First-principles data

Q: What does r2SCAN give for Ti2SiN (space group R-3m) (on the lattice of Ti2GeN)?
A: The average DOS within approximately ±0.2 eV of the Fermi level is 0.698 states/eV per atom and the ⟨vF⟩ is 3.956 10⁵ m/s.

Measurements on Rb2LiGaF6 (R-3m) find a volume of 14.17 Å³/atom (diffraction).
Task: estimate the r2SCAN result for Rb2LiGaF6 (space group Fm-3m).
Answer: volume 13.5 Å^3/atom

Q: What does HISS+SOC give for C4H20B4F2N2O6 (space group P-1) (at 3 GPa) (remark: doubtful)?
A: The hole effective mass mh* harmonically averaged over directions is 5.890 m_e.

Q: What does r2SCAN give for Hg3Zn3Se4Te2 (space group P3m1) (+3% biaxial strain in the (0001) plane)?
A: The strain energy is 13.07 meV atom⁻¹ and the mean in-plane normal stress in the tension-positive convention is 2.470 GPa.

Task: estimate the WC result for CuNiRu (space group Imm2, no. 44) (P = 2.5 GPa).
Answer: average DOS within approximately ±0.2 eV of the Fermi level 1.501 states/eV per atom and ⟨vF⟩ 2.069 10⁵ m/s

Task: estimate the r2SCAN result for InCuSrS3 (space group Cmcm, no. 63).
Answer: longest Cu–neighbour distance in the first coordination sphere 2.369 Å

Q: What does MACE-MPA-0 (machine-learned potential) give for RhThAs (space group F-43m, no. 216)?
A: The lowest q = 0 optical phonon frequency ν_opt (minus sign if imaginary) is 139.9 1/cm.

Q: What does r2SCAN+D3(BJ) give for TaZrSe4 (space group P-3m1, no. 164)?
A: The average DOS within approximately ±0.2 eV of the Fermi level is 0.415 states/eV per atom.